{"formula": "Na3Cl2Br", "sg": "#139", "case": "(110) plane strained biaxially by +1%", "xc": "GGA-PBEsol", "volume per atom [Å3/atom]": 23.7}
{"formula": "cubic YSn3", "xc": "optB88-vdW", "volume per atom [Å3/atom]": 27.4}
{"formula": "famatinite Cu3SbS4", "case": "(001) plane strained biaxially by -1%", "xc": "GGA-PBEsol", "volume per atom [Å3/atom]": 18.9, "measured": "unstrained Cu3SbS4 (I-42m): volume = 19.55 Å³/atom (diffraction)"}
{"formula": "InGaP2", "sg": "Pmn21", "case": "-1.5% biaxial strain in the (001) plane", "xc": "r2SCAN meta-GGA", "volume per atom [Å3/atom]": 22.5}
{"formula": "BST50", "sg": "#8", "xc": "SevenNet-l3i5 (machine-learned potential)", "volume per atom [Å3/atom]": 12.9}
{"formula": "Pt3PdSi4", "sg": "#6", "case": "(010) plane strained biaxially by +0.75%", "xc": "DFT-LDA", "volume per atom [Å3/atom]": 14.7}
{"formula": "wurtzite InP", "sg": "P63mc", "xc": "MACE-MPA-0 (machine-learned potential)", "volume per atom [Å3/atom]": 26.7, "measured": "InP (F-43m): volume = 25.03 Å³/atom (diffraction)"}
{"formula": "EuZn2Sn2", "sg": "P4/nmm", "xc": "PBE+U", "volume per atom [Å3/atom]": 24.9}
{"formula": "HfZrS4", "sg": "#12", "case": "(100) plane strained biaxially by -1%", "xc": "PBE+D3(BJ)", "volume per atom [Å3/atom]": 21.3}
{"formula": "ZrWN2", "sg": "#187", "xc": "GGA-PBEsol", "volume per atom [Å3/atom]": 10.8}
{"formula": "IrCo3", "sg": "P-6m2", "case": "+1% biaxial strain in the (0001) plane", "xc": "PET-OMat-S (machine-learned potential)", "volume per atom [Å3/atom]": 12.2}
{"formula": "Sc4InN5", "sg": "#166", "xc": "PET-OMAD-S (machine-learned potential)", "volume per atom [Å3/atom]": 11.4}
{"formula": "GeSi3", "sg": "#156", "case": "(10-10) plane strained biaxially by +1%", "xc": "SevenNet-0 (machine-learned potential)", "volume per atom [Å3/atom]": 21.5}
{"formula": "Mo6TlS8", "sg": "#148", "xc": "GGA-PBEsol", "volume per atom [Å3/atom]": 18.3}
{"formula": "Cu3SbSe4", "sg": "#160", "case": "under 1.5 GPa", "xc": "GGA-PBE", "volume per atom [Å3/atom]": 22.9, "measured": "Cu3SbSe4 (I-42m) at ambient pressure: volume = 22.59 Å³/atom (diffraction)"}
{"formula": "Fe7Pt8Co", "sg": "#65", "xc": "GGA-PBEsol", "volume per atom [Å3/atom]": 13.3}
{"formula": "Mn4GaAlB4", "sg": "Cmmm", "case": "+2% biaxial strain in the (010) plane", "xc": "GGA-PBEsol", "volume per atom [Å3/atom]": 9.2}
{"formula": "Sr2ZnN2", "sg": "#139", "case": "(001) plane strained biaxially by +2%", "xc": "GGA-PBEsol", "volume per atom [Å3/atom]": 19.1, "measured": "unstrained Sr2ZnN2 (I4/mmm): volume = 19.24 Å³/atom (diffraction)"}
{"formula": "ZrVSi2", "sg": "#47", "xc": "GGA-PBE", "volume per atom [Å3/atom]": 15.6}
{"formula": "Ba2LuMn4O8", "sg": "#65", "xc": "PBE+U", "volume per atom [Å3/atom]": 14.8}
{"formula": "InBP2", "sg": "R3m", "xc": "r2SCAN meta-GGA", "volume per atom [Å3/atom]": 18.3}
{"formula": "yttrium tantalate", "sg": "#115", "case": "under 6 GPa", "xc": "MACE-MPA-0 (machine-learned potential)", "volume per atom [Å3/atom]": 11.3, "measured": "YTaO4 (P2/c) at ambient pressure: volume = 12.21 Å³/atom (diffraction)"}
{"formula": "LaCu2", "sg": "#191", "xc": "GGA-PBEsol", "volume per atom [Å3/atom]": 19.8, "measured": "volume = 20.76 Å³/atom (diffraction)"}
{"formula": "Sc2Al3B3N8", "sg": "#6", "case": "under 8 GPa", "xc": "r2SCAN meta-GGA", "volume per atom [Å3/atom]": 9.2}